DFT results

tetragonal Ag-Cu compound AgCu (P4/mmm), +1% uniaxial strain parallel to [100]; r2SCAN; unit cell dimension c: 3.620 Å; D<sub>calc</sub>: 9.845 g/cm^3; mean nearest-neighbour distance: 2.696 Å; shortest Cu–neighbor distance in the first coordination shell: 2.696 Å; maximum first-shell Cu–neighbour separation r<sub>max</sub>: 2.838 Å; mean transverse strain ε<sub>trans</sub>: -0.400 %; vs observed: unstrained AgCu (amorphous): density 9.75 g/cm³ (metallic glass)
Ca5PdAg4 (P4/mmm), +1% uniaxial strain along [100]; r2SCAN; unit cell dimension c: 18.28 Å; D<sub>calc</sub>: 5.028 g/cm^3; mean nearest-neighbour distance: 3.151 Å; shortest Pd–neighbor distance in the first coordination shell: 3.080 Å; maximum first-shell Pd–neighbour separation r<sub>max</sub>: 3.080 Å; mean transverse strain ε<sub>trans</sub>: -0.334 %
trigonal Hg<sub>2</sub>Be<sub>2</sub>SeTe<sub>3</sub> (P3m1), biaxial ε<sub>∥</sub> = +1.6%, (10-10) plane; r2SCAN; unit cell dimension c: 14.46 Å; D<sub>calc</sub>: 6.551 g/cm^3; mean nearest-neighbour distance: 2.544 Å; shortest Be–neighbor distance in the first coordination shell: 2.452 Å; maximum first-shell Be–neighbour separation r<sub>max</sub>: 2.578 Å; strain component in the direction normal to (10-10): -1.422 %
MgTcF6 (R-3); r2SCAN; unit cell dimension c: 13.65 Å; D<sub>calc</sub>: 3.837 g/cm^3; mean nearest-neighbour distance: 1.941 Å; shortest Tc–neighbor distance in the first coordination shell: 1.936 Å; maximum first-shell Tc–neighbour separation r<sub>max</sub>: 1.936 Å
rhombohedral Al<sub>3</sub>N<sub>2</sub>As (R32); r2SCAN+rVV10 (remark: doubtful); unit cell dimension c: 27.98 Å
hexagonal Ca-La-Ag compound CaLa<sub>2</sub>Ag<sub>6</sub> (P6/mmm), -1.6% uniaxial strain parallel to [11-20]; r2SCAN; unit cell dimension c: 3.749 Å; D<sub>calc</sub>: 7.284 g/cm^3; mean nearest-neighbour distance: 2.911 Å; shortest Ca–neighbor distance in the first coordination shell: 3.270 Å; maximum first-shell Ca–neighbour separation r<sub>max</sub>: 3.749 Å; mean transverse strain ε<sub>trans</sub>: 0.772 %
MoB-type tungsten monoboride, +1.5% uniaxial strain parallel to [100]; r2SCAN; unit cell dimension c: 16.83 Å; D<sub>calc</sub>: 15.49 g/cm^3; mean nearest-neighbour distance: 2.112 Å; shortest W–neighbor distance in the first coordination shell: 2.330 Å; maximum first-shell W–neighbour separation r<sub>max</sub>: 2.473 Å; mean transverse strain ε<sub>trans</sub>: -0.424 %; vs observed: unstrained WB (I41/amd): density 15.2 g/cm³ (298 K); unstrained WB (α, MoB type, I41/amd): a = 3.115, c = 16.93 Å
red lead (Pb<sub>3</sub>O<sub>4</sub>), biaxial ε<sub>∥</sub> = +1%, (100) plane; r2SCAN; unit cell dimension c: 6.712 Å; D<sub>calc</sub>: 8.619 g/cm^3; mean nearest-neighbour distance: 2.197 Å; shortest Pb–neighbor distance in the first coordination shell: 2.153 Å; maximum first-shell Pb–neighbour separation r<sub>max</sub>: 2.341 Å; strain component in the direction normal to (100): -1.664 %; vs observed: unstrained Pb3O4 (minium, P42/mbc): a = 8.815, c = 6.565 Å, density 8.926 g/cm³ (X-ray density)
hexagonal Sr-Al compound SrAl<sub>2</sub> (P6/mmm); PBEsol (remark: doubtful); unit cell dimension c: 4.147 Å
Al2PSb (I-42d), -2.4% uniaxial strain along [100]; HSE06; unit cell dimension c: 11.65 Å; D<sub>calc</sub>: 3.539 g/cm^3; mean nearest-neighbour distance: 2.449 Å; shortest P–neighbor distance in the first coordination shell: 2.384 Å; maximum first-shell P–neighbour separation r<sub>max</sub>: 2.389 Å; mean transverse strain ε<sub>trans</sub>: 0.803 %
rhombohedral CdCrF<sub>6</sub> (cadmium chromium fluoride) (R-3); r2SCAN; unit cell dimension c: 14.08 Å; D<sub>calc</sub>: 4.341 g/cm^3; mean nearest-neighbour distance: 1.876 Å; vs observed: a = 5.14, c = 14.075 Å
MnCo4Al5 (P4/mmm), +0.75% uniaxial strain along [100]; PBEsol; unit cell dimension c: 14.41 Å; D<sub>calc</sub>: 6.133 g/cm^3; mean nearest-neighbour distance: 2.455 Å; shortest Al–neighbor distance in the first coordination shell: 2.445 Å; maximum first-shell Al–neighbour separation r<sub>max</sub>: 3.139 Å; mean transverse strain ε<sub>trans</sub>: -0.225 %